First-principles data

At the GGA-PBEsol level, defect chalcopyrite zinc gallium sulfide shows a compression modulus of 48 GPa.
At the SevenNet-l3i5 (machine-learned potential) level, Cs2TeI6 (Fm-3m) shows a volume per atom of 49.3 Å^3/atom.
According to GGA-PBEsol, Ta (Im-3m) (at 4.5 GPa) has a λ of 0.912 and a mean free path of electrons at room temperature of 3.926 nm. Measurements on Ta (Im-3m) at ambient pressure find an electron–phonon coupling constant of 0.78 (inversion of superconducting tunnelling spectra).
According to GGA-PBEsol, NbMoN (P3m1) has a lowest zone-center optical phonon frequency (negative if imaginary) of 130.8 cm-1, a phonon-limited basal-plane resistivity at room temperature of 32.95 μΩ·cm, a phonon-limited electrical resistivity ρc at room temperature of 23.68 μΩ·cm, a λ of 1.152 and a mean free path of electrons at room temperature of 2.509 nm.
At the GGA-PBEsol level, A15 trimolybdenum silicide shows a volume per atom of 14.4 Å^3/atom. Experimentally, Mo3Si (Pm-3n) has a volume of 14.61 Å³/atom (diffraction).
At the GGA-PBEsol level, ordered Sc₀.₅In₀.₅N (P4/mmm) shows a compression modulus of 194 GPa.
According to GGA-PBE, YBi₂O₄I (P4/mmm) has a volume per atom of 18.9 Å^3/atom. Measurements on it find a volume of 18.14 Å³/atom (diffraction).
According to GGA-PBEsol, antifluorite Rb2Te (Fm-3m) has a volume per atom of 49.9 Å^3/atom.
According to GGA-PBEsol, MgCu₂S₂ (I4/mmm) has an E_form of -0.44 eV per atom.
At the GGA-PBEsol level, calcite (calcium carbonate) (at a pressure of 10 GPa) shows a volume per atom of 11.0 Å^3/atom. In the lab, CaCO3 (R-3c) at ambient pressure shows a volume of 12.26 Å³/atom (diffraction).
According to GGA-PBEsol, bct indium metal (remark: doubtful: the k-mesh, or the interpolation on it, may be too coarse) has a length of lattice vector a of 3.441 Å, a cell length c of 4.318 Å, an average nearest-neighbour interatomic distance of 3.253 Å, a shortest In–neighbor distance in the first coordination shell of 3.253 Å and a longest In–X distance (X = first-shell neighbor) of 3.441 Å. As measured, it has a = 3.252, c = 4.946 Å (tetragonal, 299 K).
At the GGA-PBEsol level, molybdenum monophosphide (I4₁md) shows an elastic Debye temperature θD of 553.4 K. Experimentally, MoP (hexagonal WC-type, P-6m2) has a Debye temperature of 573 K (single crystal, calorimetric, specific heat).